crystal & space group & case & method & remark & result & experiment \\
\hline
ZrTiSi$_{2}$ & Pmc2$_{1}$, orthorhombic & (010) slab, 15.4 Å film & PW91 & - & work function 3.77 eV & - \\
RuRh$_{3}$Ni$_{2}$ & C2/m, monoclinic & - & DFT-PBEsol & - & density of states within about 0.4 eV of the Fermi level 1.534 states/eV per atom; spin polarisation near the Fermi level -0.66 %; largest spin moment on one atom 0.166 μB & - \\
WMoS2Se2 & Pm & sheet, 1 layer & DFT-PBE & - & hole mass (harmonic mean over directions) 0.484 m_e & - \\
HfGe$_{2}$SiO$_{8}$ & Pmmm, orthorhombic & - & DFT-PBE & - & calculated widest gap near the Fermi level 1.456 eV; calculated gap between filled and empty levels 1.456 eV & - \\
TiN & I4/mmm, tetragonal & - & DFT-PBE & - & resistivity times mean free path, ρλ (along c) 6.040 10⁻¹⁶ Ω m² & - \\
NbCoPb & F-43m & (110) surface, 10.6 Å film & DFT (LDA) & doubtful: it includes the strain energy of another functional's geometry & surface energy 2.17 J/m² & - \\
PdSeS & Pca21 & P substituting for S, 1 in 8 & DFT-PBEsol & - & calculated gap between filled and empty levels 0.000 eV & - \\
PbBr$_{2}$ & Cmce, orthorhombic & - & rev-vdW-DF2 & doubtful: a label or description may not fit the structure that was computed & lattice constant a 4.468 Å; lattice constant b 7.549 Å; lattice constant c 12.98 Å; density 5.566 g/cm³; mean distance to the nearest neighbour 3.056 Å; mean spacing of the layers 6.492 Å & PbBr2 (Pnma): density = 6.66 g/cm³ \\
LiZnP & - & (110)-cut slab, about 8 Å thick & DFT-PBEsol & - & lattice constant a 4.019 Å; lattice constant b 5.684 Å; mean distance to the nearest neighbour 2.400 Å; height between the outermost atoms 6.484 Å & - \\
BiSbSe$_{3}$ & R3m, rhombohedral & two-dimensional crystal, 3 layers & r2SCAN+D3(BJ) & doubtful & electron affinity 4.90 eV & - \\
Ag$_{5}$Cl$_{3}$Br$_{2}$ & Immm, orthorhombic & - & PET-OMAD-S (machine-learned potential) & - & bulk modulus 54 GPa & - \\
beta-Nb$_{2}$N & P$\bar{3}$1m, trigonal & - & PET-OMAD-S (machine-learned potential) & - & energy of formation -1.07 eV per atom & formation enthalpy = -255.6 kJ/mol (298.15 K, combustion bomb calorimetry) \\
BaSeS$_{3}$ & P2$_{1}$/m, monoclinic & - & LAK & - & calculated smallest direct gap 1.477 eV & - \\
InGa$_{4}$As$_{5}$ & Imm2, orthorhombic & (100) slab, 6.2 Å film & DFT-PBE & - & electron affinity 4.57 eV & - \\
Cd3S2Te & P3m1 & Bi substituting for Te, under -3% of biaxial strain in the (0001) plane (on the ordered crystal's own axes), 1 in 4 & DFT-HSE06 & doubtful & net spin moment of the cell 0.014 μB; largest spin moment on one atom 0.003 μB & - \\
CoNiCu & P3m1, trigonal & neutral Cu on the Co site, 27-atom cell & DFT (LDA) & - & density of states within about 0.4 eV of the Fermi level 1.067 states/eV per atom; spin polarisation near the Fermi level -52.93 %; net spin moment of the cell 16.02 μB; largest spin moment on one atom 1.448 μB & - \\
Cs$_{4}$MnCoS$_{4}$ & I222, orthorhombic & - & DFT-PBE & - & energy of formation -0.86 eV per atom & - \\
Sb$_{2}$S$_{3}$ & C2/m, monoclinic & two-dimensional crystal, 2 layers & HSE06@PBE & - & calculated band gap 1.67 eV & bulk Sb2S3 (Pnma): band gap = 1.7 eV (0 K) \\
Sb$_{2}$FeGaO$_{6}$ & R3, rhombohedral & - & DFT-PBE & doubtful & calculated widest gap near the Fermi level 0.705 eV; calculated gap between filled and empty levels 0.705 eV & - \\
Si & - & (111) slab, 15.7 Å film, hydrogen-capped & DFT-HSE06 & - & electron affinity 3.57 eV & - \\
GaAl2AsSb2 & Imm2 & (010) surface, 19.1 Å film & DFT-PBEsol & - & surface energy 0.66 J/m² & - \\
In$_{3}$GaSb$_{4}$ & P$\bar{4}$3m, cubic & - & PET-OMat-S (machine-learned potential) & - & bulk modulus 37 GPa & - \\
NaHgH3 & Pm-3m & - & PET-MAD-S 1.6 (machine-learned potential) & - & highest zone-centre vibration of the computed cell 1313 cm⁻¹ & - \\
LaScYSbO$_{6}$ & R3, rhombohedral & - & DFT-PBE & doubtful: the cell and its end members may not have kept one structure & energy of mixing from LaScY2O6 and LaScSb2O6 in the R3 structure 70.69 meV/atom & - \\
PbSn & Pmma, orthorhombic & (100) slab, 4.7 Å film & PBE+SOC & - & work function 4.02 eV & - \\
Ta$_{4}$SeS & P4mm, tetragonal & P incorporated on the S sublattice, 1 in 4 & PET-OMAD-S (machine-learned potential) & - & substitution energy 0.60 eV & - \\
GaAlPSb & P3m1, trigonal & - & DFT-PBEsol & doubtful & elastic constant C44 27.72 GPa; Poisson's ratio (Hill average) 0.282; Vickers hardness (empirical estimate) 4.818 GPa; longitudinal speed of sound in a polycrystal 4.984 km/s; transverse speed of sound in a polycrystal 2.748 km/s; elastic Debye temperature 313.9 K & - \\
B1 CdO & - & (001) slab, 11.8 Å film & DFT-r2SCAN & - & ionization potential 4.98 eV & - \\
CSi7 & P-4m2 & - & DFT-r2SCAN & - & density of states within about 0.4 eV of the Fermi level 0.045 states/eV per atom & - \\
Cd$_{3}$ZnHgSeTe$_{4}$ & C222, orthorhombic & - & DFT-PBE & doubtful: it relaxed to a cell whose proportions differ from the given one's by over 8% & volume 33.6 Å³ per atom & - \\
SrCaSi & Pnma, orthorhombic & neutral Ca self-interstitial, 24-atom cell, from the pure elements & MACE-MPA-0 (machine-learned potential) & - & defect formation energy 2.02 eV & - \\
Cd$_{3}$F$_{2}$Br$_{3}$Cl & Fmm2, orthorhombic & - & optB88-vdW & - & energy of mixing from Cd3F2Br4 and Cd3F2Cl4 in the I4/mmm structure -0.362 meV/atom & - \\